DFT results

crystal & case & method & remark & highest-frequency Γ mode without LO–TO splitting [cm⁻¹] & experimental value \\
\hline
Cd2AsCl & sheet & LDA & doubtful: the k-mesh, or the interpolation on it, may be too coarse; without LO-TO splitting & 219 & - \\
A-La2O3 & - & MACE-MPA-0+D3(BJ) (machine-learned potential) & without LO-TO splitting & 419 & highest zone-centre phonon 408 cm⁻¹ (single crystal, Raman spectroscopy) \\